Crystal; Symmetry; Case; Theory; Remark; Result; measured
Mo4AlS8 (molybdenum aluminum sulfide); F-43m; -; AM05; doubtful: the smearing may have much effect on the result; largest spin moment on one atom 0.001 μB; -
TiSnS4 (titanium tin sulfide); P3m1; -; GW (G₀W₀@PBE); -; computed band gap 1.23 eV; -
BaSrZrSnO6; Pmmm; -; rVV10+U; doubtful; hole mass (harmonic mean over directions) 1.202 m_e; -
AlGaAs2; P-4m2; +1.6% biaxial strain in the (001) plane; PBEsol; doubtful; "mean electronic relative permittivity 12.05; long-wavelength refractive index (mean over directions) 3.472"; -
PbLaAlO4 (lead lanthanum aluminum oxide); I4mm; -; r2SCAN; -; hole mass (harmonic mean over directions) 0.644 m_e; -
Ba2RuNbO6; P4/mmm; at 7.5 GPa; PBEsol+U; -; net moment 0.11 μB/atom; -
β-Si3N4; -; -; revTPSS; -; computed band gap 4.34 eV; Si3N4 (amorphous): band gap = 5.0 eV (298 K)
Ti8C5 (titanium carbide); R-3m; +1.5% biaxial strain in the (0001) plane; PBEsol; -; volume 12.3 Å³/atom; -
ZnGaAlO4 (zinc gallium aluminum oxide); Imma; -2.4% biaxial strain in the (001) plane; SevenNet-l3i5 (machine-learned potential); -; volume 10.1 Å³/atom; -
Ga2TeSe; R3m; -; PBE+D3(BJ); -; "lattice constant a 3.937 Å; lattice constant c 24.28 Å; density 5.289 g/cm³; mean distance to the nearest neighbour 2.513 Å"; -
Ca-Hg-Sn compound Ca2Hg3Sn; R-3m; -; SevenNet-0 (machine-learned potential); -; energy of formation -0.40 eV/atom; -
Si2GeO6; C2; +3.6% biaxial strain in the (001) plane; rigid-ion Morse (force field); -; volume 14.7 Å³/atom; -
tetragonal Pt2Si; -; +3.6% uniaxial strain along [100]; r2SCAN; -; volume 15.6 Å³/atom; unstrained Pt2Si (I4/mmm): volume = 15.49 Å³/atom (diffraction)
AlB3N4; Imm2; -; GFN1-xTB (tight binding); doubtful: it relaxed to a cell whose proportions differ from the given one's by over 8%; computed band gap 0.65 eV; -
InGa2Al3P6; P31m; -; MACE-MPA-0 (machine-learned potential); -; "elastic constant C44 36.12 GPa; Poisson's ratio (Hill average) 0.291; Vickers hardness (empirical estimate) 6.294 GPa; longitudinal speed of sound in a polycrystal 6.535 km/s; transverse speed of sound in a polycrystal 3.547 km/s; elastic Debye temperature 422.0 K"; -
Ag12Sn3Sb (silver tin antimonide); Pmm2; -; PBEsol; -; energy of formation -0.04 eV/atom; -
KNbO3; P4mm; -; LDA; -; "lowest optical phonon at the zone centre (negative if imaginary) -91.95 cm⁻¹; mean electronic relative permittivity 5.993; long-wavelength refractive index (mean over directions) 2.448; birefringence (extraordinary less ordinary index) -0.140"; KNbO3 (Amm2): electronic permittivity = 4.5 (single crystal, at 1060 nm, square of refractive index at 1.06 um), refractive index = 2.33 (at 633 nm), size of the birefringence = 0.1478 (single crystal)
RuAl2; I4/mmm; -; revPBE; -; volume 14.2 Å³/atom; -
SnSiO4; Fmmm; -; rigid-ion Morse (force field); -; lowest optical phonon at the zone centre (negative if imaginary) -81.08 cm⁻¹; -
TiF2Cl2; Cmmm; -1% biaxial strain in the (010) plane; rev-vdW-DF2; doubtful; mean electron mass 1.41 m_e; -
PbZnSSe; Pmm2; -; GLLB-SC; -; hole mass (harmonic mean over directions) 0.585 m_e; -
Ga7AlP8 (gallium aluminum phosphide); P3m1; -1% biaxial strain in the (0001) plane; HSE06@PBE; -; computed smallest direct gap 2.424 eV; -
PtS2 (platinum sulfide); -; ultrathin sheet, on the lattice of PtSe2; HSE06; -; electron affinity 4.72 eV; -
Ir3NiGeSi3; Pm; -; r2SCAN; -; density of states within about 0.2 eV of the Fermi level 0.240 states/eV per atom; -
CaAuAs (calcium gold arsenide); P63/mmc; -; r2SCAN; -; lowest optical phonon at the zone centre (negative if imaginary) 26.29 cm⁻¹; -
Cd2SeTe; P3m1; -; PBE; -; energy of formation -0.52 eV/atom; -
Mg2Sb2O7; C2/m; -; SevenNet-0 (machine-learned potential); without LO-TO splitting; top optical phonon 880 cm-1; -
WMoS4 (tungsten molybdenum sulfide); C2/m; at 6 GPa; PBE+rVV10L; -; computed smallest direct gap 1.437 eV; Mo0.5W0.5S2 (alloy, 2H, P63/mmc) at ambient pressure: smallest direct gap = 1.94 eV (80 K, reflectance spectroscopy)
YScN2; P4/mmm; -; LDA; -; volume 12.5 Å³/atom; -
AgCuS; Cmcm; -3.6% biaxial strain in the (010) plane; PET-OMAD-S+D3(BJ) (machine-learned potential); "doubtful: it relaxed to a cell whose proportions differ from the given one's by over 8%; without LO-TO splitting"; top optical phonon 331 cm-1; -
B6P; R-3m; at 1.5 GPa; HSE06@PBE; -; computed band gap 3.23 eV; B6P (rhombohedral, R-3m) at ambient pressure: band gap = 3.4 eV (298 K, indirect)
TaWCN; R3m; -; PET-MAD-S 1.6 (machine-learned potential); -; bulk modulus 288 GPa; -